1. rhombohedral Br1 O3 Tl1 (R3m): DFT-r2SCAN volume 17.8 Å³ per atom
2. orthorhombic C1 Ge3 Pb1 Si3 (Amm2): HSE12s density of states within about 0.2 eV of the Fermi level 0.211 states/eV per atom
3. orthorhombic Ir1 Ti1 (Pnma): DFT-HSE06 volume 15.0 Å³ per atom; vs expt.: Ir1 Ti1 (P4/mmm): volume 14.74 Å³/atom (diffraction)
4. trigonal Fe1 Nb2 (P3̄m1): DFT-PBEsol lowest optical phonon at the zone centre (negative if imaginary) 171.5 cm⁻¹
5. hexagonal Al1 Hf2 (P6₃/mmc): DFT-PBEsol density of states within about 0.2 eV of the Fermi level 0.826 states/eV per atom, shear modulus (Hill average) 64.09 GPa, Young's modulus (Hill average) 163.0 GPa, elastic constant C11 208.8 GPa, elastic constant C12 105.3 GPa, elastic constant C13 54.87 GPa
6. orthorhombic Al1 Co1 Ru1 (Cmcm), (001)-plane biaxial strain: +1.6%, cell clamped out of plane: DFT-r2SCAN magnetic moment 0.93 μB per atom
7. cubic Co1 Ge1 Mn2 (F4̄3m), (001)-plane biaxial strain: -3%, cell clamped out of plane: DFT-r2SCAN (remark: doubtful: the run may have ended in a false, metastable or unconverged electronic or spin state) magnetic moment 2.12 μB per atom; vs expt.: unstrained Co1 Ge1 Mn2 (F-43m): saturation moment per atom 0.7475 μB (polycrystal, 5 K, SQUID)
8. Hf4Mn (I4/m), on the lattice of Ta4Mn: DFT-PBEsol (remark: without LO-TO splitting) highest zone-center phonon 246 cm⁻¹
9. tetragonal Ca1 Mo2 O4 (I4₁/amd), uniaxial [100] strain of +2.4%: AM05 largest spin moment on one atom 1.560 μB
10. tetragonal Sb1 Ti1 Y1 (P4/nmm): DFT-HSE06 density of states within about 0.2 eV of the Fermi level 0.618 states/eV per atom
11. tetragonal Nb1 Ru6 Si4 W1 (I4/mmm), at a pressure of 2 GPa: DFT-PBEsol density of states within about 0.4 eV of the Fermi level 0.497 states/eV per atom
12. CdPb5S2Se4 (P1), on the lattice of CdHg5S2Se4: DFT-HSE06 computed band gap 0.79 eV
13. cubic La1 Pd4 Zn1 (F4̄3m): DFT-r2SCAN formation energy -0.63 eV per atom
14. hexagonal Cu3 W4 (P6/mmm): LDA+SOC density of states within about 0.2 eV of the Fermi level 0.734 states/eV per atom
15. orthorhombic C1 N3 Ta4 (Cmm2): DFT-r2SCAN formation energy -1.10 eV per atom
16. tetragonal B2 Co2 La1 (I4/mmm): MS2 density of states within about 0.2 eV of the Fermi level 0.421 states/eV per atom
17. rhombohedral Al4 Pt1 (R3̄m), fixed NiAl₄ cell: PET-OMat-S (machine-learned potential) lowest optical phonon at the zone centre (negative if imaginary) 83.19 cm⁻¹
18. tetragonal Ga1 N1 (P4₂/mnm): DFT-r2SCAN lowest optical phonon at the zone centre (negative if imaginary) 81.42 cm⁻¹, mean lattice thermal conductivity at 300 K 148.3 W/(m K), lattice thermal conductivity across the c axis at 300 K 133.6 W/(m K), lattice thermal conductivity along the c axis at 300 K 177.6 W/(m K), mean lattice thermal conductivity at 300 K with a single isotope of each element 159.9 W/(m K); vs expt.: Ga1 N1 (P63mc): thermal conductivity 2.2 W/(cm K), or 220 W/(m K) (n-type), thermal conductivity 2 W/(cm K), or 200 W/(m K) (single crystal, 1e+18 carriers per cm³, in the basal plane, 298 K, n-type, laser flash), thermal conductivity 200 W/(m K) (along c)
19. tetragonal Al3 Ru4 Ti1 (I4/mmm): r2SCAN+SOC density of states within about 0.2 eV of the Fermi level 0.715 states/eV per atom
20. cubic Ba4 O12 Pb1 Zr3 (Im3̄m): r2SCAN+rVV10 volume 14.9 Å³ per atom
21. Ba2InO3Cl (P4/nmm): DFT-r2SCAN static dielectric constant 19.1
22. monoclinic Cd2 P3 Pb2 Sb1 (C2), fixed Cd₂Sn₂P₃Sb cell: DFT-r2SCAN lowest optical phonon at the zone centre (negative if imaginary) 34.39 cm⁻¹
23. tetragonal Li1 Na3 Se2 (P4̄m2): r2SCAN0 computed band gap 4.25 eV
24. hexagonal Cl2 I1 Li1 (P6₃/mmc): PBEsol+D3(BJ) computed band gap 0.45 eV